Calculated properties

HSE12 predicts that Rh₂MnMg (Fm3̄m) (remark: not the ground state) has a magnetic moment per atom of 1.2 Bohr magnetons per atom.

r2SCAN-L gives Fe3CoPt4 (C2/m) a DOS near EF (about ±0.2 eV) of 0.545 states/eV per atom, a degree of spin polarisation around EF of -34.14 % and a largest local spin magnetic moment μ_spin of 3.027 μB.

WC predicts that Ba₂SeH₂ (I4/mmm) (ε_[100] = +0.8%, uniaxial) (remark: doubtful) has a direction-averaged hole mass mh (harmonic mean) of 2.201 mₑ.

DFT-LDA gives Zn₃Sn₃SeTe₅ (P2/m) a volume per atom of 26 A^3/atom.

r2SCAN meta-GGA predicts that Bi₄SiS₄ (Cc) has a volume per atom of 29 A^3/atom.

r2SCAN meta-GGA gives cubic SrVO3 (Pm-3m) a volume per atom of 11 A^3/atom. When it is measured, the volume is 11.32 Å³/atom (diffraction).

DFT-LDA gives Ti5Co (Cmmm) a DOS near EF (about ±0.2 eV) of 1.338 states/eV per atom.

MACE-MPA-0 (machine-learned potential) gives Zn₅SrP₄ (P3̄m1) a volume per atom of 19 A^3/atom.

r2SCAN meta-GGA predicts that In₂Hf₂C (R3̄m) has a bulk modulus B0 of 112 GPa.

DFT-LDA gives Mg₅S₄Te (I4̄) a volume per atom of 24 A^3/atom.

r2SCAN+rVV10 predicts that NbZr₄N₅ (R3̄m) (remark: doubtful: it includes the strain energy of another functional's geometry) has a ΔHf of -1.9 eV/atom.

DFT (PBEsol) gives β-germanium(IV) nitride (P6₃/m) (+3.6% shear deformation between [11̄00] and [112̄0]) an E_strained − E_unstrained of 3.460 meV/atom and a shear stress σs of 2.458 GPa.